{"formula": "In3AlGa2N5As", "sg": "Cm", "xc": "HSE06", "density of states within about 0.4 eV of the Fermi level [states/eV per atom]": 0.050}
{"formula": "La2Pt4AuSn3", "sg": "P-4m2", "case": "neutral Sn vacancy (5-fold site), 30-atom cell", "xc": "HSE06", "density of states within about 0.4 eV of the Fermi level [states/eV per atom]": 0.458}
{"formula": "Mn2GeBr6", "sg": "C2/m", "case": "sheet, 2 layers", "xc": "rMS-RPBEl", "largest spin moment on one atom [μB]": 4.520}
{"formula": "InGaAl3Sb5", "sg": "Cm", "case": "(010) slab, 8.8 Å thin film", "xc": "LDA", "ionization potential [eV]": 4.84}
{"formula": "SrPdIn4", "sg": "P2_1/m", "case": "(100) slab, 13.2 Å thin film", "xc": "HSE06", "work function [eV]": 3.46}
{"formula": "Ba3Y4O9", "sg": "R3", "case": "La_Ba defect (site 3 of 3), doped with 11.1% lanthanum", "xc": "PBEsol", "net spin moment of the cell [μB]": 1, "largest spin moment on one atom [μB]": 0.059}
{"formula": "cubic LaMn7O12", "xc": "PBEsol", "density of states within about 0.4 eV of the Fermi level [states/eV per atom]": 0.460, "spin polarisation near the Fermi level [%]": -24.43, "largest spin moment on one atom [μB]": 3.429, "expt.": "LaMn7O12 (C2/m): ordered moment 3.86 μB (for Mn, the largest, on the A-site manganese, at 1.5 K, by neutron diffraction, on a powder)"}
{"formula": "Mg25Mn2Se27", "sg": "I-4m2", "case": "middle pair", "xc": "HLE16", "calculated widest gap near the Fermi level [eV]": 3.362, "calculated gap between filled and empty levels [eV]": 3.362}
{"formula": "La14InSn", "sg": "P4/mmm", "case": "Vac_La (q = 0) defect (site 4 of 5), 32-atom simulation cell", "xc": "PBEsol", "density of states within about 0.4 eV of the Fermi level [states/eV per atom]": 1.367}
{"formula": "Ir2NiCu2Al5", "sg": "Amm2", "case": "(010) slab, 8.3 Å thin film", "xc": "r²SCAN+rVV10", "work function [eV]": 4.86}
{"formula": "ScZr2Au6", "sg": "C2/m", "xc": "HSE06", "remark": "doubtful: it includes the strain energy of another functional's geometry", "formation energy [eV/atom]": -0.65}
{"formula": "PtAu8", "sg": "I4/mmm", "xc": "EAM (force field)", "remark": "without LO-TO splitting", "highest zone-center phonon [cm-1]": 114}